According to r2SCAN, Pt3Sc2Mg2 in R-3m, rhombohedral (-3% biaxial strain in the (0001) plane) has a volume of 18.1 Å3/atom.

According to PBEsol, Co7Mo2Nb4 in R3m, rhombohedral (+3.6% biaxial strain in the (0001) plane) has a volume of 13.5 Å3/atom.

According to r2SCAN, Ga4Mn2Sc in I4/mmm, tetragonal has a volume of 15.6 Å3/atom.

According to SevenNet-0 (machine-learned potential), Al3NiCo2 in P3m1, trigonal has a volume of 13.6 Å3/atom.

Experiment gives IrMo (Pmma) a volume of 14.64 Å³/atom (diffraction). According to r2SCAN, IrMo in Pnma, orthorhombic has a volume of 14.8 Å3/atom.

At the PBEsol level, ZnSbAs in P3m1 (-1.5% biaxial strain in the (0001) plane) shows a volume of 20.7 Å3/atom.

According to MACE-MPA-0+D3(BJ) (machine-learned potential), LaHfNO2 in Pmma (at 7.5 GPa) has a volume of 13.4 Å3/atom.

According to r2SCAN, PtCoMg4Ba2 in Amm2, orthorhombic (Amm2 order with 67% unlike pairs) has a volume of 27.3 Å3/atom.

At the HSE06 level, Al2InAg3Se6 in I-4, tetragonal shows a volume of 25.9 Å3/atom.

At the PBEsol level, Na2PbI4 in Imma (Imma order with 46% unlike pairs) shows a volume of 37.7 Å3/atom.

At the MACE-MPA-0 (machine-learned potential) level, Ta2La3N5O2 in I4/mmm, tetragonal shows a volume of 14.4 Å3/atom.

Experimentally, RuLuBa2O6 (Fm-3m) has a volume of 14.15 Å³/atom (diffraction). According to MACE-MPA-0 (machine-learned potential), double perovskite RuLuBa2O6 (started as R-3) (remark: not the ground state) has a volume of 14.6 Å3/atom.

In the lab, C28H16N2 (C2/c) at ambient pressure shows a volume of 10.38 Å³/atom (190 K, diffraction). At the r2SCAN+D3(BJ) level, C28H16N2 in C2/c, monoclinic (at 6 GPa) shows a volume of 8.0 Å3/atom.

When C14H14Cl2N2OZn (P-1) is measured, the volume is 11.29 Å³/atom (293 K, diffraction). According to r2SCAN+D3(BJ), C14H14Cl2N2OZn in P-1, triclinic has a volume of 10.6 Å3/atom.

Experiment gives C10H4Br2N4S4 (P21/c) at ambient pressure a volume of 15.41 Å³/atom (296 K, diffraction). At the rVV10 level, C10H4Br2N4S4 in P21/c (at 3 GPa) shows a volume of 13.1 Å3/atom.

At the PBEsol level, AlGaY2N4 in C2/m, monoclinic (-0.5% uniaxial strain along [010]) shows a volume of 11.5 Å3/atom.

At the MS0 level, AgSbO2 in R-3m, rhombohedral shows a volume of 15.5 Å3/atom.

At the PBEsol level, BaSb3 in P21/c (at 4 GPa) shows a volume of 28.8 Å3/atom.

At the r2SCAN level, manganous bromide (MnBr2) in P4/nbm, tetragonal shows a volume of 26.1 Å3/atom.

In the lab, unstrained Cs2SiF6 (Fm-3m) shows a volume of 19.52 Å³/atom (diffraction). At the PBEsol level, cesium silicofluoride (Cs2SiF6) in Fm-3m, cubic (+1% biaxial strain in the (111) plane) shows a volume of 19.5 Å3/atom.

According to r2SCAN, AgCo2Ge4 in R-3m, rhombohedral has a volume of 15.6 Å3/atom.

At the optB88-vdW level, RuIrCu2Al2 in Fmm2 shows a volume of 14.1 Å3/atom.

According to GFN1-xTB (tight binding), SnGe12Si in R3m, rhombohedral has a volume of 24.7 Å3/atom.

According to rev-vdW-DF2, SnCuAu2 in Fm-3m, cubic (at 4 GPa) has a volume of 17.8 Å3/atom.